We ran MVS on zircon gadolinium vanadate (uniaxial [001] strain of -0.8%) and found that its highest spin moment of any atom is 6.744 μB.
We ran r2SCAN meta-GGA on monoclinic V4Cd5O12 (space group C2/c) (fixed V4Mn5O12 cell) and found that its highest spin moment of any atom is 1.542 μB.
We ran LAK on ScVCr2O6 (space group R3) (remark: not the ground state) and found that its highest spin moment of any atom is 2.928 μB.
We ran MS1 on rhombohedral NaLi2CrF6 (space group R-3) and found that its highest spin moment of any atom is 2.837 μB.
We ran r2SCAN meta-GGA on monoclinic NaFeCr2O8 (space group C2/m) and found that its highest spin moment of any atom is 4.046 μB.
When post-perovskite manganese metagermanate is calculated with vdW-DF-cx (remark: not the ground state), the highest spin moment of any atom is 4.512 μB. In the lab, MnGeO3 (orthorhombic, Pbca) shows an ordered moment of 4.37 μB (for Mn, 1.1 K, Mn I site).
When LiMnAu2 (space group Fm-3m) (spins tetrahedral) is calculated with DFT-LDA, the highest spin moment of any atom is 3.704 μB.
We ran LDA+U on TiBi2FeO6 (space group R-3) and found that its highest spin moment of any atom is 3.602 μB.
When tetragonal Gd2HfN2S2 (space group I4/mmm) is calculated with HSE06 hybrid DFT, the highest spin moment of any atom is 6.865 μB.
We ran HSE06 hybrid DFT on cubic HfFe4Al (space group F-43m) (moments aligned in the same direction) and found that its highest spin moment of any atom is 2.460 μB.
When rhombohedral ordered Mg1.5Zn0.5VO4 (space group R-3m) ([0001] axis strained by +2.4%, remaining dimensions unchanged) is calculated with HSE06 hybrid DFT, the highest spin moment of any atom is 1.101 μB.
We ran BLYP on rhombohedral BaNiSe2O8 (space group R-3) and found that its highest spin moment of any atom is 1.597 μB.
We ran HSE06 hybrid DFT on trigonal HfVS2Se2 (space group P-3m1) (fixed HfTaS2Se2 cell) and found that its highest spin moment of any atom is 1.386 μB.
When wurtz-stannite Cu2FeSiS4 (↑↑↓↓ spin order) is calculated with B1WC, the highest spin moment of any atom is 3.331 μB. As measured, Cu2FeSiS4 (Pmn21) has an ordered moment of 2.9 μB (for Fe, 2 K, neutron powder diffraction).
We ran HSE06 hybrid DFT on IrCr2AsO8 (space group Cmmm) (remark: doubtful) and found that its highest spin moment of any atom is 2.776 μB.
When tetragonal manganese gallium selenide (space group I-4) (uniaxial [001] strain of +1%) is calculated with N12, the highest spin moment of any atom is 4.084 μB, the 50th-percentile optical transition energy is 4.491 eV, the elastic strain energy is 0.253 meV atom⁻¹ and the stress along the uniaxial loading direction (positive for tension) is 0.361 GPa. As measured, unstrained MnGa2Se4 (I-4) has an ordered moment of 4.8 μB (for Mn, neutron powder diffraction at 4.2 and 3 K).
When ilmenite NiTiO3 (space group R-3) (+1% uniaxial strain along [0001]) is calculated with r2SCAN meta-GGA, the highest spin moment of any atom is 1.646 μB, the elastic strain energy is 0.642 meV atom⁻¹ and the stress along the uniaxial loading direction (positive for tension) is 2.271 GPa. As measured, unstrained NiTiO3 (trigonal, R-3) has an ordered moment of 2.2 μB (for Ni, 4.2 K).
We ran r2SCAN+SOC on cubic Sc4TiTe3 (space group Pm-3m) (remark: doubtful) and found that its highest spin moment of any atom is 1.790 μB.
We ran HSE06 hybrid DFT on rhombohedral Co2CrGaO6 (space group R3) ((0001)-plane biaxial strain: +0.8%) and found that its highest spin moment of any atom is 2.826 μB and its 50th-percentile optical transition energy is 4.715 eV.
We ran r2SCAN meta-GGA on Ti3Au2In (space group P4/mmm) (at 16 GPa) (remark: doubtful) and found that its highest spin moment of any atom is 0.724 μB.
We ran HSE12s on rhombohedral Hf2VS6 (space group R-3) and found that its highest spin moment of any atom is 1.727 μB.
We ran r2SCAN meta-GGA on trigonal CsMnFeO6 (space group P312) and found that its highest spin moment of any atom is 2.423 μB and its ΔE relative to the P-31m configuration is 0.235 meV atom⁻¹.
We ran HSE06+D3(BJ) on triclinic C10H2CuF12O4 (space group P-1) (P = 1 GPa) and found that its highest spin moment of any atom is 0.719 μB.
We ran r2SCAN meta-GGA on monoclinic Na3CrH6 (space group C2/m) and found that its highest spin moment of any atom is 2.724 μB.